- La4O4Se3 (space group Amm2): DFT-HSE06 atomic volume 21.1 Å³ per atom [lab value: volume = 21.19 Å³/atom (diffraction)]
- Mn4FeB5 (space group Pnma): DFT-r2SCAN calculated band gap E_g 0.00 eV
- GdBi8Ge7SbTe19 (space group Cm): r²SCAN+rVV10 formation energy from the elements -0.23 eV atom⁻¹
- In4AsP3 (space group P6_3mc): HSE06 with spin-orbit coupling difference between the direct and fundamental band gaps (HSE06+SOC) 0.00 eV, E_g(HSE06) − E_g(HSE06+SOC) 0.06 eV
- ScTaGe4 (space group Amm2): DFT-r2SCAN atomic volume 17.3 Å³ per atom
- NaAlSnP2 (space group R3m), (11-20)-oriented surface: r²SCAN+rVV10 specific surface energy 0.94 J/m^2
- SbI3Br2Cl6 (space group P-1): rev-vdW-DF2 calculated band gap E_g 0.70 eV
- Mo7Tc2Pb (space group P4/nmm): r²SCAN+rVV10 magnetic moment 0.00 Bohr magnetons per atom
- NdPaO4 (space group P4/mmm): DFT-r2SCAN incompressibility 204 GPa
- Ta7MoN8 (space group P-6m2): DFT-PBEsol G-modulus 252 GPa, tensile modulus 615 GPa
- CoAs2O4 (space group P4_2/mbc): r²SCAN+U ρ 4.56 g/cm3, decomposition energy ΔE_d (compound minus competing phases) -13 meV per atom
- Ti2Al2N (space group R-3m): DFT-r2SCAN magnetic moment 0.00 Bohr magnetons per atom
- Po4O4(SeO3)(TeO3)3 (space group P1): r²SCAN+rVV10 G-modulus 29 GPa, tensile modulus 76 GPa
- Ba5Ge2N6 (space group C2/m): r²SCAN+rVV10 magnetic moment 0.00 Bohr magnetons per atom
- LaPaO4 (space group I4_1/amd): DFT-r2SCAN atomic volume 14.0 Å³ per atom
- MgInO(PO4) (space group Pnnm): r²SCAN+rVV10 formation energy from the elements -2.43 eV atom⁻¹